DFT results

3C-GeC
functional: GFN1-xTB (tight binding)
volume: 12.4 Å³/atom

Ga6PNAs4 (Pmm2)
functional: DFT-PBEsol
volume: 20.0 Å³/atom

dolomite MgCaC2O6
functional: PET-OMAD-S (machine-learned potential)
volume: 10.6 Å³/atom
expt.: volume 10.69 Å³/atom (diffraction)

InSc3N4 (C2/m), -0.5% equibiaxial strain in (001)
functional: DFT-PBE
volume: 11.8 Å³/atom

ScGaN2 (P-3m1)
functional: PET-OMAD-S (machine-learned potential)
volume: 10.3 Å³/atom

HfWCSi (R3m)
functional: DFT-r2SCAN
volume: 14.2 Å³/atom

MoB2 (P63/mmc), at 4 GPa
functional: PW91
volume: 9.1 Å³/atom
expt.: MoB2 (P6/mmm) at ambient pressure: volume 8.14 Å³/atom (diffraction)

face-centered cubic Ba
functional: DFT (LDA)
volume: 47.8 Å³/atom
expt.: Ba (Im-3m): volume 63.44 Å³/atom (300 K, diffraction)

V2CN (R-3m)
functional: DFT-PBEsol
volume: 8.6 Å³/atom

KLiO8Br2 (R-3m), at 5 GPa
functional: DFT-PBEsol
volume: 12.6 Å³/atom

GaInN2 (Cm)
functional: GFN1-xTB (tight binding)
volume: 14.9 Å³/atom

NbY3O7 (Cmmm)
functional: SevenNet-0 (machine-learned potential)
volume: 13.9 Å³/atom

Ti2NbVN4 (C2/m)
functional: DFT-PBEsol
volume: 9.4 Å³/atom

Zn2MgSe3 (Imm2), +3% strain applied along the [001] axis
functional: DFT-PBEsol
volume: 23.7 Å³/atom

Nb3Ta (Fm-3m), +1% equibiaxial strain in (001)
functional: DFT-PBEsol
volume: 17.7 Å³/atom

NaLiTa2S6 (Cmmm)
functional: DFT-PBEsol
volume: 19.7 Å³/atom

Be4Se3S (P-43m), -3% biaxial strain in the (111) plane
functional: GFN1-xTB (tight binding)
volume: 15.5 Å³/atom

Sn5Ge4Si (R3m)
functional: AM05
volume: 29.1 Å³/atom

Ag2CdSnSe4 (I-42m)
functional: DFT-PBEsol
volume: 27.2 Å³/atom

TaNbN2 (Imm2)
functional: DFT-PBEsol
volume: 10.6 Å³/atom

VMo3S8 (Imm2), +0.5% strain applied along the [001] axis
functional: GFN1-xTB (tight binding)
remark: doubtful: it relaxed to a cell whose proportions differ from the given one's by over 8%
volume: 17.2 Å³/atom

TiHfO4 (C2/m), +3% equibiaxial strain in (001)
functional: DFT-PBEsol
volume: 13.7 Å³/atom

6H-SiC (P63mc), +0.5% strain applied along the [11-20] axis
functional: PET-MAD-S 1.6 (machine-learned potential)
volume: 10.4 Å³/atom
expt.: unstrained SiC (6-layer polytype, P63mc): volume 10.36 Å³/atom (diffraction)

Ga4P3Sb (Amm2), +0.5% uniaxial strain along [100]
functional: RPBE
volume: 24.2 Å³/atom